How well do first-principles methods describe K2ReH9 (P-62m)?

Density: calculated: DFT-r2SCAN 3.16 g/cm³ | measured: 3.07 g/cm³
Highest zone-center phonon (calculated without LO-TO splitting): calculated: DFT-r2SCAN 2077 cm⁻¹ | measured: 1994 cm⁻¹ (powder, Raman spectroscopy)